Simulation summary

Co2AlSn (space group I4/mmm) / PBEsol / net spin moment: 0.30 μB/atom
MnCoBi₃ (space group No. 65), +5.4% shear strain between [001] and [010] / PBEsol / net spin moment: 0.77 μB/atom
KYFeCl₆ (space group No. 149) / MN15-L / net spin moment: 0.44 μB/atom
CuZrF₆ (space group No. 147) / AM05 / net spin moment: 0.12 μB/atom
FePd₆Cu (space group No. 123) / LDA / net spin moment: 0.52 μB/atom
PuSi (space group Fm-3m) / r²SCAN (remark: not the ground state) / net spin moment: 2.45 μB/atom; vs lab value: PuSi (Pnma): saturation moment per atom 0.165 μB (saturation magnetisation)
Gd2Ni8GaGe (space group Immm) / PBEsol / net spin moment: 1.18 μB/atom
Ni₈N (space group No. 225) / LAK / net spin moment: 0.56 μB/atom
Mg₂Mn₂S₃Te (space group No. 160) / HSE06 / net spin moment: 1.25 μB/atom
Co₂PtPd (space group No. 129) / HISS / net spin moment: 1.19 μB/atom
MnS (space group P42/mnm), at 5 GPa / r²SCAN / net spin moment: 0.00 μB/atom
CuFeNi₄ (space group No. 47) / PBEsol / net spin moment: 0.77 μB/atom
CaCrF₅ (space group No. 71) / PBEsol (remark: doubtful: it relaxed to a cell whose proportions differ from the given one's by over 8%) / net spin moment: 0.00 μB/atom
Co₄PtNi (space group No. 187) / MS-B86bl / net spin moment: 1.37 μB/atom
RbNaMoF₆ (space group No. 149) / WC / net spin moment: 0.22 μB/atom
ZrCo₅ (space group No. 216) / HISS / net spin moment: 1.30 μB/atom
MgNi₂ (space group No. 62), on the lattice of MgPd2 / HISS / net spin moment: 0.63 μB/atom
cubic perovskite SrFeO₃ / HLE17 / net spin moment: 0.80 μB/atom; vs lab value: saturation moment per atom 0.7 μB (in a saturating field, 4 K, pulsed-field magnetization along [111])
CdCuO₂ (space group No. 122) / PBEsol+SOC / net spin moment: 0.23 μB/atom
CaMnAsH (space group No. 129), at 15 GPa / LDA / net spin moment: 0.36 μB/atom
C10H24N2NiO6 (space group C2) / vdW-DF-cx / net spin moment: 0.05 μB/atom
MoBr₄ (space group No. 12), +1.6% uniaxial strain along [001] / r²SCAN / net spin moment: 0.20 μB/atom
CoPt (space group No. 38) / optPBE-vdW / net spin moment: 1.12 μB/atom; vs lab value: CoPt (L1_0, P4/mmm): saturation moment per atom 0.95 μB (sample only partially ordered, neutron diffraction)
ScCu2TaO6 (space group R3) / PBEsol+SOC (remark: doubtful) / net spin moment: 0.20 μB/atom
FeSn (space group No. 12), spins alternating (010) planes / BEEF-vdW / net spin moment: 0.00 μB/atom
CdMnSi (space group No. 129), on the lattice of MgMnSi / MS2 / net spin moment: 0.68 μB/atom
UAu₂Si₂ (space group No. 129) / r²SCAN (remark: not the ground state) / net spin moment: 0.55 μB/atom
MnPd4Pt (space group C2/m), +3% biaxial strain in the (001) plane / rVV10 / net spin moment: 0.00 μB/atom
LaNi₂S₄ (space group No. 88), spins alternating (001) planes / PBEsol / net spin moment: 0.00 μB/atom
MgMn₂SSe₂ (space group No. 44) / PBEsol (remark: not the ground state) / net spin moment: 1.67 μB/atom
Co₂NiAg (space group No. 11) / BEEF-vdW / net spin moment: 0.96 μB/atom
NaFeH3 (space group P63/mmc), spins up-down-up-down / AM05 / net spin moment: 0.00 μB/atom